{"formula": "Ca₅Mg intermetallic", "sg": "P4/mmm", "xc": "WC", "density of states within about 0.2 eV of the Fermi level [states/eV per atom]": 1.211}
{"formula": "RuRh2In2Ga", "sg": "I4/mmm", "xc": "DFT (PBEsol)", "longitudinal speed of sound in a polycrystal [km/s]": 5.115, "transverse speed of sound in a polycrystal [km/s]": 2.590, "elastic Debye temperature [K]": 348.3}
{"formula": "Sc₂OS", "sg": "R3̄m", "xc": "DFT (PBEsol)", "elastic constant C13 [GPa]": 91.08, "elastic constant C33 [GPa]": 231.1, "elastic constant C44 [GPa]": 103.2, "Drude plasma energy (mean over directions) [eV]": 1.702, "Drude plasma energy (in the basal plane) [eV]": 1.902, "resistivity times mean free path, ρλ (mean over directions) [10⁻¹⁶ Ω m²]": 58.31}
{"formula": "KAlO₂ (potassium aluminum oxide)", "sg": "P6₃/mmc", "xc": "DFT (r2SCAN)", "density [g/cm³]": 3.660, "mean distance to the nearest neighbour [Å]": 2.124, "lattice constant a [Å]": 2.933, "lattice constant c [Å]": 11.95, "mean distance from the Al site to its 6 nearest neighbours [Å]": 1.958}
{"formula": "Te₃SeO₈", "sg": "C2", "case": "external pressure of 4 GPa", "xc": "hybrid DFT (HSE06)", "lattice constant a [Å]": 6.599, "lattice constant b [Å]": 6.742, "lattice constant c [Å]": 7.413, "density [g/cm³]": 5.940, "mean distance to the nearest neighbour [Å]": 1.827, "shortest distance from Se to its first shell of neighbours [Å]": 1.679}
{"formula": "ordered Zr₀.₇₅Ti₀.₂₅Te₂", "sg": "R3̄m", "xc": "DFT (r2SCAN)", "remark": "doubtful", "density of states within about 0.4 eV of the Fermi level [states/eV per atom]": 0.293}
{"formula": "NaLiZnTe₂ (sodium lithium zinc telluride)", "sg": "P3m1", "xc": "DFT (r2SCAN)", "static permittivity": 11.4}
{"formula": "La₂GaGe (lanthanum gallium germanide)", "sg": "Fm3̄m", "xc": "HISS+SOC", "remark": "without LO-TO splitting", "top optical phonon [cm-1]": 137}
{"formula": "ε-TiO", "case": "ε_biax = +3% in the (0001) plane", "xc": "GFN1-xTB (tight binding)", "lowest optical phonon at the zone centre (negative if imaginary) [cm⁻¹]": 111.5}
{"formula": "ordered Hg₀.₆Zn₀.₄Se₀.₄Te₀.₆", "sg": "Imm2", "xc": "DFT (PBEsol)", "lowest optical phonon at the zone centre (negative if imaginary) [cm⁻¹]": 12.92}
{"formula": "Sc4Zr2In2ON", "sg": "I4/mmm", "xc": "DFT (PBEsol)", "density of states within about 0.2 eV of the Fermi level [states/eV per atom]": 0.663}
{"formula": "Ruddlesden-Popper Ba2SnO4", "sg": "I4/mmm", "case": "+1% uniaxial strain along [001]", "xc": "DD-RSH-CAM", "theoretical band gap [eV]": 5.56}
{"formula": "In₂CdSiO₆", "sg": "R3̄", "xc": "DFT (PBEsol)", "long-wavelength refractive index (mean over directions)": 2.200}
{"formula": "In4GaAs5", "sg": "Imm2", "case": "-1% uniaxial strain along [100]", "xc": "DFT (r2SCAN)", "remark": "without LO-TO splitting", "top optical phonon [cm-1]": 246, "expt.": "unstrained In0.8Ga0.2As (alloy, F-43m): highest zone-centre phonon = 250 cm⁻¹ (far-infrared reflectivity)"}
{"formula": "Zr₂TiOs₃ intermetallic", "sg": "P3̄m1", "xc": "PET-OMAD-S (machine-learned potential)", "volume [Å³/atom]": 16.3}
{"formula": "LuTaO4", "sg": "I41/a", "xc": "hybrid DFT (HSE06)", "theoretical smallest direct gap [eV]": 6.057}